At the PET-MAD-S 1.6 (machine-learned potential) level, WMo2N3 (P-6m2) shows a Hill shear modulus of 109.5 GPa, a Young's modulus E in the Hill approximation of 292.5 GPa, a c11 of 467.4 GPa, a c12 of 189.7 GPa, a c13 of 199.0 GPa and a c33 of 568.9 GPa.
According to PET-OMAD-S (machine-learned potential), Ti3MoSi4 (Pm) has a Hill shear modulus of 106.7 GPa, a Young's modulus E in the Hill approximation of 261.6 GPa and a Poisson's ratio (Hill) of 0.226.
Experimentally, AsSbS3 (amorphous) has an optical gap of 1.93 eV (film, 298 K, indirect allowed Tauc fit, as-prepared, optical transmission). According to HSE06, AsSbS3 (C2/m) has a theoretical maximum bandgap in the neighbourhood of the Fermi energy of 1.452 eV and a theoretical HOMO-LUMO gap of 1.452 eV.
According to PW91, neutral Ga_Nb in GaNbC2 (P63mc) (32-atom simulation cell, with respect to the elemental phases) (remark: doubtful: it includes the strain energy of another functional's geometry) has a formation energy of 3.01 eV.
According to rev-vdW-DF2, As_Te (next to 3 Nb) in NbWTe4 (P-6m2) (substitution level 1/16) (remark: doubtful: the average over energy may be far from the value at the Fermi level itself, and can even change the other way) has a density of states within about 0.4 eV of the Fermi energy of 0.486 states/eV per atom.
According to rev-vdW-DF2, an ultrathin sheet of HfSnS2Se2 (P2/m) (2 ML) has a theoretical band gap of 0.00 eV.
According to PET-OMAD-S (machine-learned potential), a (11-20)-oriented gray As surface (R-3m) (9.5 Å thick film) has a surface energy γ of 0.68 J/m2.
According to r2SCAN, CuAu-ordered Ga2PAs (P-4m2) has a B_0 of 80 GPa.
At the PBE level, a neutral Ge-on-Si antisite (site 2 of 2) in GeSi2N4 (P21/m) (28-atom cell) shows a mean outward displacement of first-shell atoms from the defect site of 0.077 angstrom and a largest host-atom relaxation distance of 0.086 angstrom.
At the rev-vdW-DF2 level, Se_Te in MoReS3Te (P3m1) (substitution level 1/4) shows a density of states within about 0.4 eV of the Fermi energy of 0.249 states/eV per atom.
According to PBEsol, an ultrathin sheet of Sn3TeSe5 (remark: doubtful: it includes the strain energy of another functional's geometry) has an E_mix (reference: SnTe2 and SnSe2 sheets of the same type) of 6.995 meV atom⁻¹.
Measurements on the (111) surface of Cu2O (Pn-3m) find an ionisation energy of 5.78 eV ((111) face, 90 K, 6 eV laser photoemission). According to HSE03, a (111)-oriented cuprite Cu2O surface (10.0 Å thick film) has an IP of 5.62 eV.
According to r2SCAN, neutral V_Cl (site 2 of 2) in Cs2PtCl3F3 (Fmm2) (36-atom simulation cell, with respect to the elemental phases) has a formation energy of 2.07 eV.
At the PBEsol level, As_Ge in CaGaGe (P63/mmc) (substitution level 1/12) shows a density of states within about 0.4 eV of the Fermi energy of 0.243 states/eV per atom.
At the PBE level, a (11-20)-oriented ordered CdS0.8Se0.2 surface (R3m) (6.3 Å thick film) shows a conduction band minimum below the vacuum level of 4.17 eV.
At the PBEsol level, N_O (site 5 of 5) in ordered Mg0.2Zn0.8O (Cm) (with 6.67% nitrogen) shows a total spin moment per cell of 1 μB and a highest spin moment of any atom of 0.299 μB.
At the PBE level, AlB3N4 (P-43m) (remark: doubtful: it includes the strain energy of another functional's geometry) shows a mixing energy relative to BN and AlN in the F-43m structure of 298.3 meV atom⁻¹.
According to PBEsol, Sb substituting for Te (site 3 of 6) in Hg2ZnTe3 (P1) (1 in 12) has a theoretical HOMO-LUMO gap of 0.000 eV.
At the PBE level, ordered Hf0.75Zr0.25N (Pm-3m) shows a unit-cell parameter a of 4.550 angstrom.
At the SCAN level, ordered Sn0.375Si0.5Ge0.125 (Cm) shows a density of states within about 0.4 eV of the Fermi energy of 0.147 states/eV per atom and a mixing energy relative to Sn3Ge5 and Sn3Si5 in the Cm structure of 8.357 meV atom⁻¹.
At the r²SCAN+rVV10 level, Cu substituting for Mn in Cs2MnTe2 (C2/c) (1 in 6) shows a total spin moment per cell of 4 μB and a highest spin moment of any atom of 4.346 μB.
According to PBE, SbVTe4 (Pmn21) has a theoretical band gap of 0.00 eV.
At the MS2 level, SnGeCSi2 (Cm) (remark: doubtful: it includes the strain energy of another functional's geometry) shows a formation energy of 0.40 eV per atom.
At the PBE level, a (010)-oriented ordered GeS0.4Te0.6 surface (Cm) (4.0 Å thick film) shows an IP of 4.88 eV.